DFT results

| Compound | Space group | System | Functional | Remark | Magnetic moment [Bohr magnetons per atom] | measured |
|---|---|---|---|---|---|---|
| FePt2Ni | P4/mmm | - | N12 | - | 0.98 | - |
| Fe4PtPdNi2 | Cmmm | under 2.5 GPa pressure | r²SCAN+rVV10 | - | 1.76 | - |
| BaLuFe4O7 | I-4 | - | DFT-PBEsol | - | 1.31 | - |
| MnPd4Au | P-1 | - | vdW-DF-cx | - | 0.00 | - |
| Mn3FeCo4 | Pmmm | - | DFT-PBEsol | - | 2.10 | - |
| Ta3NbFe4Co4Ga4 | P-43m | under 6 GPa pressure | r²SCAN-L | - | 0.25 | - |
| TiNb3S4Se4 | P3m1 | under 6 GPa pressure | HISS | doubtful: the cells may be in different spin or electronic states, so their differences needn't come from the stated change | 0.08 | - |
| CoCrCl6 | R-3 | - | DFT-PBEsol | - | 0.12 | - |
| Fe3Ge | Pm-3m | +2% biaxial strain in the (001) plane | TM | - | 1.63 | unstrained Fe3Ge (cubic, Pm-3m): saturation moment per atom 1.65 μB |
| rutile VO2 | - | uniaxial [110] strain of -0.75% | DFT-PBEsol | - | 0.33 | - |
| Co3Pt2Cu | C2/m | -2.25% biaxial strain in (001), no Poisson relaxation | DFT (r2SCAN) | - | 1.03 | - |
| Co6PtPd | P4/mmm | - | r²SCAN-L | - | 1.41 | - |
| ZrFeCo | Imma | - | DFT (r2SCAN) | - | 0.92 | - |
| NiMoF6 | R-3 | ε = +2.4% along [0001], all other strain components zero | hybrid DFT (HSE06) | - | 0.00 | - |
| MnFeRhGe | F-43m | - | HISS | doubtful: the run may have ended in a false, metastable or unconverged electronic or spin state | 1.67 | - |
| TiVAs | P-62m | - | PBEsol+SOC | - | 0.36 | - |
| SrFe2Se4 | I4/m | +2.4% biaxial strain in (001), no Poisson relaxation | DFT (r2SCAN) | - | 0.86 | - |
| CuTaVO6 | P1 | - | TASK | not the ground state | 0.11 | - |
| Fe2Pd3Pt2Ni | Amm2 | uniaxial [010] strain of -4.5% | PBEsol+SOC | - | 0.93 | - |
| MgFePd6 | P4/mmm | +2% equibiaxial strain in (001) | DFT (LDA) | - | 0.49 | - |
| Ti2ReSe2Te4 | P3m1 | - | DFT (LDA) | - | 0.00 | - |
| K2NiPbO4 | P2/m | FM state | AM05+U | - | 0.25 | - |
| CrMoN2 | P4/mmm | under 6 GPa pressure | DFT (LDA) | - | 0.44 | - |
| Cu2CrGaO4 | P-3m1 | parallel spins | DFT-PBEsol | - | 0.38 | - |
| CsK2RhO2 | I4/mmm | +3% biaxial strain in (001), no Poisson relaxation | SCAN+rVV10 | - | 0.33 | - |
| ilmenite NiTiO3 | R-3 | - | PBEsol+U | - | 0.40 | saturation moment per atom 0.446 μB (in a saturating field, 1.5 K, pulsed-field magnetisation) |
| CrTi2HfN4 | R3m | at 6 GPa | DFT-PBEsol | - | 0.25 | - |
| OsCl4 | Cmmm | - | BEEF-vdW | - | 0.00 | - |
| IrSi4O10 | P4/ncc | at the lattice parameters of CoSi4O10 | r²SCAN+rVV10 | - | 0.20 | - |
| V2TeSe6 | P-31m | - | LAK | - | 0.25 | - |
| Pb2CoTeO6 | R-3 | +3.6% uniaxial strain along [0001], other dimensions held | DFT-PBEsol | - | 0.30 | - |
| RuAg2CuO4 | P2/m | at the lattice parameters of FeAg2CuO4 | DFT (r2SCAN) | - | 0.24 | - |